| formula | symmetry | case | functional | remark | result | experiment |
|---|---|---|---|---|---|---|
| tetragonal AgAu4Nb | P4/mmm, #123 | - | PBEsol | - | density of states within about 0.4 eV of the Fermi energy 0.468 states/eV per atom | - |
| CoGe2 | I4/mcm | - | PBEsol | - | volume 14 Å³ per atom | - |
| trigonal Au2CuNi2PdSn4 | P3m1, #156 | 1:1 superlattice | PET-OMat-S (machine-learned potential) | - | elastic constant C44 22.12 GPa; νH 0.417; polycrystalline longitudinal elastic wave velocity vl 3.427 km s⁻¹; transverse elastic wave velocity in the polycrystal 1.290 km s⁻¹; θD from the mean sound velocity 164.8 K | - |
| MgAlB4 | P6/mmm | 2 + 2 superlattice | r²SCAN+rVV10 | - | density of states within about 0.4 eV of the Fermi energy 0.098 states/eV per atom | - |
| tetragonal Co4GaGe2Li | P4/nmm, #129 | 2:2 superlattice | optPBE-vdW | - | formation enthalpy -0.2 eV per atom | - |
| NiAs-type ScTe | P63/mmc | - | LDA | - | density of states within about 0.4 eV of the Fermi energy 0.839 states/eV per atom | - |
| L12 Ni3Pt | Pm-3m, #221 | - | r2SCAN | - | density of states within about 0.4 eV of the Fermi energy 1.142 states/eV per atom; electron spin polarization in an energy window around EF -71.44 %; largest on-site spin moment 0.879 μB; orbital magnetic moment of the most magnetic element 0.040 μB | - |
| Eu2Zn4Si3Ge | Amm2 | - | HSE06 | - | volume 19 Å³ per atom | - |
| monoclinic F2La2SSe | P21/m, #11 | 2:2 superlattice | r2SCAN | - | average electron effective mass 0.47 m_e | - |
| cubic ruthenium ditelluride | - | - | BEEF-vdW | - | formation enthalpy -0.3 eV per atom | formation enthalpy = -121.1 kJ/mol (powder, 298.15 K, Knudsen effusion mass spectrometry at 860-1030 K) |
| tetragonal CaPt2Sb2 | P4/nmm, #129 | - | PBEsol | - | formation enthalpy -0.7 eV per atom | - |
| Ag2AlGaO4 | P-6m2 | 2 + 2 superlattice | PBEsol+D3 | - | volume 11 Å³ per atom | - |
| HfTiCr4 | Pmma | 2 + 2 superlattice | HSE06 | - | bulk modulus 220 GPa | - |
| orthorhombic Cu2Ni2RhTi | Imm2, #44 | 1:1 superlattice | r2SCAN | - | formation enthalpy -0.2 eV per atom | - |
| monoclinic AuCuIn2Pd6 | C2, #5 | 1:1 superlattice | MACE-MPA-0 (machine-learned potential) | - | bulk modulus 131 GPa | - |
| hexagonal Hf2In3Os | P63/mmc, #194 | - | r²SCAN+SOC | - | volume 20 Å³ per atom | - |
| Ca2AuO3 | C2/m | - | r2SCAN | - | density of states within about 0.4 eV of the Fermi energy 0.086 states/eV per atom | - |
| Co2HfSi2 | I4/mmm | - | BEEF-vdW | - | density of states within about 0.4 eV of the Fermi energy 0.571 states/eV per atom | - |
| orthorhombic AlFe2GaMn4 | Pmmm, #47 | 1:1 superlattice | PBEsol | - | volume 12 Å³ per atom | - |
| rhombohedral LiSmTe2 | R-3m, #166 | - | PET-OMat-S (machine-learned potential) | - | elastic constant C44 13.07 GPa; max. Γ phonon freq. (computed cell) 193.8 cm⁻¹; νH 0.268; polycrystalline longitudinal elastic wave velocity vl 3.068 km s⁻¹; transverse elastic wave velocity in the polycrystal 1.728 km s⁻¹; θD from the mean sound velocity 184.4 K | - |
| S2Sb2Te | - | sheet, 2L, parallel, top-layer S over bottom-layer Te | TASK | - | valence band maximum below the vacuum level 5.9 eV | - |
| rutile tin dioxide | P42/mnm, #136 | - | r2SCAN | - | volume 12 Å³ per atom | volume = 11.92 Å³/atom (diffraction) |
| β-tin | - | - | OFR2 | - | density of states within about 0.4 eV of the Fermi energy 0.477 states/eV per atom | - |
| hexagonal CoPd6Zn | P-6m2, #187 | 1:1 superlattice | HSE06 | - | net magnetic moment μ 0.4 Bohr magnetons per atom | - |
| monoclinic Cs2NiRhS4 | P2/m, #10 | 1:1 superlattice | PET-OMat-S (machine-learned potential) | - | VRH shear modulus G 22.72 GPa; modulus of elasticity (Hill average) 60.07 GPa; νH 0.322; polycrystalline longitudinal elastic wave velocity vl 4.110 km s⁻¹; transverse elastic wave velocity in the polycrystal 2.106 km s⁻¹; θD from the mean sound velocity 248.7 K | - |
| orthorhombic Au2V | Immm, #71 | - | rMS-RPBEl | - | density of states within about 0.4 eV of the Fermi energy 0.648 states/eV per atom; electron spin polarization in an energy window around EF 56.05 %; largest on-site spin moment 1.885 μB | - |
| orthorhombic HfMoN2V2 | Imm2, #44 | - | LDA | doubtful: it includes the strain energy of another functional's geometry | formation enthalpy -1.2 eV per atom | - |
| monoclinic Ca3S4SeSr3Te | C2, #5 | 2:2 superlattice | PBEsol | - | formation enthalpy -2.1 eV per atom | - |
| VWBC | Pmn21 | 1 + 1 superlattice | rev-vdW-DF2 | - | calculated bandgap 0.0 eV | - |
| orthorhombic Co2Fe4MnNi | Pmmm, #47 | 1:1 superlattice | LDA | doubtful | formation enthalpy 0.0 eV per atom | - |
| monoclinic Ag2AlO4Sc | P2/m, #10 | 1:1 superlattice | HSE06 | - | calculated bandgap 3.0 eV | - |
| cubic Ba4CdMg3 | Im-3m, #229 | - | PBEsol | - | volume 38 Å³ per atom | - |